First-principles data

Calculations on gamma-TeO<sub>2</sub> [P2<sub>1</sub>2<sub>1</sub>2<sub>1</sub>] (-1.2% uniaxial strain along [100]) with PBEsol yield a cell volume per atom of 15.0 Å³/atom. When unstrained TeO2 (P212121) is measured, the volume is 15.23 Å³/atom (diffraction).

Calculations on monoclinic Ga<sub>2</sub>Al<sub>2</sub>Te<sub>3</sub>O<sub>3</sub> [Cm] with rVV10 yield a cell volume per atom of 21.3 Å³/atom.

Calculations on trigonal In<sub>7</sub>Sn<sub>2</sub> [P-31m] (+1.6% biaxial strain in the (11-20) plane) with r²SCAN+SOC yield a cell volume per atom of 27.0 Å³/atom.

With LDA, we obtain for triclinic Na<sub>2</sub>AsPS<sub>4</sub> [P1] (+1% uniaxial strain along [001]) a cell volume per atom of 21.1 Å³/atom.

Calculations on orthorhombic MoAs [Cmcm] with revTPSS yield a cell volume per atom of 16.2 Å³/atom.

With HSE06, we obtain for SrIrGa3 [I4mm] a cell volume per atom of 20.6 Å³/atom.

Calculations on orthorhombic Ca<sub>2</sub>Pd<sub>2</sub>CoNiP<sub>4</sub> [C222] with optB88-vdW yield a cell volume per atom of 15.9 Å³/atom.

With optB88-vdW, we obtain for cubic PdGa [Pm-3m] a cell volume per atom of 15.4 Å³/atom. As measured, PdGa (P213) has a volume of 14.68 Å³/atom (295 K, diffraction).